compound & symmetry & system & method & remark & IP [eV] & experiment \\
\hline
BaS2 & C2/c & (010) surface, 9.4 Å film & rev-vdW-DF2 & - & 4.6 & - \\
MoPtS₆Sn & P312, trigonal & nanosheet, 2 layers & r2SCAN+rVV10 & doubtful: the cells may differ in a second way, such as a distortion that only some of them made, so their differences needn't come from the stated change & 5.9 & - \\
Mg₅SSe₄ (010) & Immm, orthorhombic & 10.8 Å film & GGA-PBEsol & - & 5.2 & - \\
HfNiGe & F-43m & (110) surface, 8.2 Å film & r²SCAN & - & 4.2 & - \\
Sn2Se3 & Pnma & (001) surface, 7.1 Å film & GGA-PBEsol & - & 5.4 & - \\
Ga₄NP₂Sb (112̄0) & P3m1, trigonal & 7.6 Å film & r2SCAN+D3(BJ)-ATM & - & 5.1 & - \\
aluminium phosphide (001) & P4₂/mnm, tetragonal & 3.9 Å film & TASK & - & 6.3 & - \\
KLiS (100) & P4/nmm, tetragonal & 4.3 Å film & TM & - & 3.1 & - \\
BeGeTe₄Tl₂ (001) & I4̄2m, tetragonal & 13.1 Å film & HSE06 & - & 5.1 & - \\
Mo₂SSe₃ & - & nanosheet & GGA-PBEsol & doubtful & 5.6 & - \\
GeSSeSn & P2₁/m, monoclinic & nanosheet, 2 layers & r2SCAN+rVV10 & - & 4.9 & - \\
ZrSe2 & R-3m & sheet, 4 layers & HSE06+D3 & - & 6.1 & ZrSe2 (P-3m1): ionisation energy = 6.12 eV (single crystal, (001) face, photoemission) \\
Hf₂N₂Se (010) & Immm, orthorhombic & 12.3 Å film & HSE06 & - & 5.8 & - \\
o-silicon diphosphide & Pnma, orthorhombic & nanosheet, 2 layers & EV93 & - & 5.4 & - \\
Pb2SeTe & P2/m & (110) surface, 7.7 Å film & EV93 & - & 4.5 & - \\
HLaS₂ (100) & P2₁/m, monoclinic & 15.6 Å film & GAM & - & 5.8 & - \\
Br₆GeTlY & - & (112̄0)-oriented film, about 14 Å thick (on the ordered crystal's own axes), with I for the outermost Br & HISS & - & 7.1 & - \\
AlBInP₃ (112̄0) & P3m1, trigonal & 9.3 Å film & GGA-PBEsol & - & 5.1 & - \\
MgGa2Te4 & I-42m & (101) surface, 5.4 Å film & GGA-PBEsol & - & 5.4 & - \\
low cristobalite (silicon dioxide) & - & (001) slab, 7.0 Å film & r²SCAN & - & 8.4 & SiO2 (amorphous): ionisation energy = 9.4 eV \\
Zr2TiO6 & P42/mnm & (100) surface, 4.8 Å film & LDA & - & 8.0 & - \\
CdHg₄SSe₄ (100) & I4̄m2, tetragonal & 4.3 Å film & LDA & - & 5.6 & - \\
Ag2GeSiS4 & Pmn21 & (010) surface, 12.8 Å film & GGA-PBEsol & - & 5.4 & - \\
BiSeI & P21/m & sheet, 1 layer & LAK & - & 6.3 & BiSeI (Pnma): ionisation energy = 6.3 eV (approximate; BiOI contamination observed on sample surface) \\
germanium(IV) sulfide (010) & Fdd2, orthorhombic & 15.0 Å film & optPBE-vdW & - & 6.4 & - \\
CsNbTe₄Tl₂ (100) & I4̄2m, tetragonal & 12.3 Å film & HLE16 & - & 6.0 & - \\
AsAuBi (001) & P2₁3, cubic & 6.6 Å film & BEEF-vdW & - & 4.8 & - \\
Cd₄MgSe₂Te₃ (010) & Cm, monoclinic & 8.9 Å film & r2SCAN+rVV10 & - & 5.8 & - \\
CdCl₆CsTl (112̄0) & P312, trigonal & 6.8 Å film & HSE06 & - & 8.3 & - \\
H₆Mg₂Ru (111) & Fm3̄m, cubic & 3.8 Å film & TASK & - & 5.2 & - \\
stetindite (cerium(IV) silicate) & - & (100) slab, 10.5 Å film & GGA-PBEsol & - & 7.1 & - \\
GaHPRb (112̄0) & P3m1, trigonal & 5.9 Å film & LDA & - & 3.3 & - \\